Calculated properties

DFT (PBEsol) gives 2H delafossite InCuO2 a V/N of 13.7 Å3/atom. Experimentally, InCuO2 (R-3m) has a volume of 13.60 Å³/atom (diffraction).
rVV10 predicts that Ti2IClBr4 (space group Pm) has a V/N of 29.0 Å3/atom.